| compound | space group | case | theory | remark | result | experiment |
|---|---|---|---|---|---|---|
| Cs2PbZn2S4 | C2/m | Te substituting for S (3-fold site), 1 in 12 | r2SCAN+rVV10 | - | calculated largest spacing between adjacent energy levels near the Fermi level 1.817 eV; calculated E_LUMO − E_HOMO 1.817 eV | - |
| CrY3Mg2S8 | R-3m, rhombohedral | point defect P_S (next to 1 Mg and 3 Y), 1/16 substitution | hybrid DFT (HSE06) | doubtful: the moment doesn't fit the electron count, so bands are partly filled on this k-mesh | calculated largest spacing between adjacent energy levels near the Fermi level 1.209 eV; calculated E_LUMO − E_HOMO 0.000 eV; total magnetic moment per cell 6 μB; maximum local spin moment 3.063 μB | - |
| stishovite (SiO2) | P42/mnm | - | DD-r2SCANH | - | calculated largest spacing between adjacent energy levels near the Fermi level 9.670 eV; calculated E_LUMO − E_HOMO 9.670 eV | optical gap = 8.75 eV (single crystal, 290 K, optical absorption threshold) |
| Ca3V2O8 | C2/m | Sb substituting for V, 1 in 8 | hybrid DFT (HSE06) | - | calculated largest spacing between adjacent energy levels near the Fermi level 5.168 eV; calculated E_LUMO − E_HOMO 5.168 eV | undoped Ca3V2O8 (R3c): optical gap = 3.55 eV (powder, UV-vis diffuse reflectance onset) |
| Cs3RbCd2Pb2 | Pm | Sn substituting for Pb (site 2 of 2), 1 in 8 | hybrid DFT (HSE06) | - | calculated largest spacing between adjacent energy levels near the Fermi level 0.541 eV; calculated E_LUMO − E_HOMO 0.541 eV | - |
| Ca2GeO4 | Fddd | Ga substituting for Ge, 1 in 6 | HISS | - | calculated largest spacing between adjacent energy levels near the Fermi level 4.987 eV; calculated E_LUMO − E_HOMO 0.599 eV; total magnetic moment per cell 1 μB; maximum local spin moment 0.226 μB | - |
| Sr2OPo | P4/nmm, tetragonal | - | DD-RSH-CAM | - | calculated largest spacing between adjacent energy levels near the Fermi level 3.137 eV; calculated E_LUMO − E_HOMO 3.137 eV | - |
| Ag2In2SeTe3 | C2 | - | hybrid DFT (HSE06) | - | calculated largest spacing between adjacent energy levels near the Fermi level 0.966 eV; calculated E_LUMO − E_HOMO 0.966 eV | - |
| Sn2Hf2S7Se | P3m1, trigonal | - | HSE06+D3(BJ) | - | calculated largest spacing between adjacent energy levels near the Fermi level 1.510 eV; calculated E_LUMO − E_HOMO 1.510 eV | - |
| FeCu2SiS4 | Pmn21, orthorhombic | - | r2SCAN+rVV10 | - | calculated largest spacing between adjacent energy levels near the Fermi level 0.668 eV; calculated E_LUMO − E_HOMO 0.668 eV | - |
| K2Rb3CsAs2 | P3m1, trigonal | - | hybrid DFT (HSE06) | - | calculated largest spacing between adjacent energy levels near the Fermi level 0.529 eV; calculated E_LUMO − E_HOMO 0.529 eV | - |
| HgRb2O2 | I4/mmm, tetragonal | point defect F_O, 1/18 substitution | DFT (PBEsol) | doubtful | calculated largest spacing between adjacent energy levels near the Fermi level 0.971 eV | - |
| Hg3Cd4Te7 | Cm, monoclinic | point defect Cl_Te (site 1 of 7), 1/21 substitution | hybrid DFT (HSE06) | - | calculated largest spacing between adjacent energy levels near the Fermi level 0.279 eV; calculated E_LUMO − E_HOMO 0.000 eV | - |
| InGeTe3 | - | point defect P_Te in a sheet, P doping level: 4.17% | DFT (PBEsol) | - | calculated largest spacing between adjacent energy levels near the Fermi level 0.907 eV; calculated E_LUMO − E_HOMO 0.000 eV | - |
| SnZn2Se4 | P-42m, tetragonal | neutral point defect V_Sn, 28-atom simulation cell | hybrid DFT (HSE06) | - | calculated largest spacing between adjacent energy levels near the Fermi level 1.595 eV; calculated E_LUMO − E_HOMO 1.595 eV | - |
| lakargiite (calcium zirconium oxide) | - | point defect Sr_Zr, 1/8 substitution | r2SCAN+D3(BJ) | - | calculated largest spacing between adjacent energy levels near the Fermi level 3.363 eV; calculated E_LUMO − E_HOMO 1.010 eV | - |
| Rb2SiAs2 | Ibam, orthorhombic | neutral point defect V_Si, 30-atom simulation cell | B3LYP | - | calculated largest spacing between adjacent energy levels near the Fermi level 1.367 eV; calculated E_LUMO − E_HOMO 1.367 eV | - |
| HfSnGe2O7 | C2, monoclinic | point defect Ga_Ge, Ga doping level: 16.7% | evGW0@r2SCAN | - | calculated largest spacing between adjacent energy levels near the Fermi level 2.247 eV; calculated E_LUMO − E_HOMO 2.159 eV | - |
| CdLiCsO2 | C2/m, monoclinic | - | HSE12s | - | calculated largest spacing between adjacent energy levels near the Fermi level 3.088 eV; calculated E_LUMO − E_HOMO 3.088 eV | - |
| HfCuNS | R-3m, rhombohedral | point defect Se_S, 1/8 substitution | r2SCAN+SOC | - | calculated largest spacing between adjacent energy levels near the Fermi level 0.981 eV; calculated E_LUMO − E_HOMO 0.981 eV | - |
| Zn2CdMgO4 | I-4, tetragonal | point defect N_O, 1/16 substitution | HISS | - | calculated largest spacing between adjacent energy levels near the Fermi level 2.630 eV; calculated E_LUMO − E_HOMO 2.630 eV; total magnetic moment per cell 1 μB; maximum local spin moment 0.658 μB | - |
| rock-salt tin monotelluride | Fm-3m, cubic | point defect P_Sn, 1/16 substitution | DFT (r2SCAN) | doubtful: the cells may differ in a second way, such as a distortion that only some of them made, so their differences needn't come from the stated change | calculated largest spacing between adjacent energy levels near the Fermi level 0.233 eV | undoped SnTe (NaCl type, Fm-3m): band gap = 0.3 eV |
| Mo3W2S4Se6 | Cm, monoclinic | - | r2SCAN+rVV10 | - | calculated largest spacing between adjacent energy levels near the Fermi level 1.033 eV; calculated E_LUMO − E_HOMO 1.033 eV | - |
| InKCl3 | R3, rhombohedral | point defect Cd_In (site 1 of 2), 1/8 substitution | DFT (PBEsol) | - | calculated largest spacing between adjacent energy levels near the Fermi level 0.998 eV; calculated E_LUMO − E_HOMO 0.000 eV | - |
| Hf4S7Se | - | neutral Hf vacancy (site 2 of 4) in a sheet, 36-atom cell | HSE12 | doubtful: a hybrid seldom loses a moment, so this one has probably kept a false state from its start | calculated largest spacing between adjacent energy levels near the Fermi level 1.423 eV; total magnetic moment per cell 0.000 μB; maximum local spin moment 0.546 μB | - |
| ZnSbI | Cmcm, orthorhombic | - | DD-RSH-CAM | - | calculated largest spacing between adjacent energy levels near the Fermi level 1.504 eV; calculated E_LUMO − E_HOMO 1.504 eV | - |
| PbCaSr2Te4 | P2/m, monoclinic | neutral point defect O_i, 32-atom simulation cell | DD-r2SCANH | - | calculated largest spacing between adjacent energy levels near the Fermi level 2.502 eV; calculated E_LUMO − E_HOMO 2.502 eV | - |
| VAlSrO5 | C2/c, monoclinic | neutral point defect Vac_V, 32-atom simulation cell | r2SCAN+D3(BJ) | - | calculated largest spacing between adjacent energy levels near the Fermi level 1.387 eV; calculated E_LUMO − E_HOMO 0.756 eV | - |
| ordered Si0.5Ge0.3Sn0.2 | Imm2, orthorhombic | neutral point defect Si_Ge (site 3 of 3), 30-atom simulation cell | hybrid DFT (HSE06) | - | calculated largest spacing between adjacent energy levels near the Fermi level 0.522 eV; calculated E_LUMO − E_HOMO 0.522 eV | - |
| Cr2Ta2O11 | R-3m, rhombohedral | - | rVV10 | - | calculated largest spacing between adjacent energy levels near the Fermi level 1.827 eV; calculated E_LUMO − E_HOMO 1.827 eV | - |
| KVS2O8 | R-3 | neutral S interstitial, 36-atom cell | r2SCANh | doubtful | calculated largest spacing between adjacent energy levels near the Fermi level 1.280 eV | - |
| Cu2ZnSnS4 | I-4 | Mn substituting for Zn, 1 in 4 | hybrid DFT (HSE06) | - | calculated largest spacing between adjacent energy levels near the Fermi level 1.389 eV; calculated E_LUMO − E_HOMO 1.389 eV; total magnetic moment per cell 5 μB; maximum local spin moment 4.433 μB | - |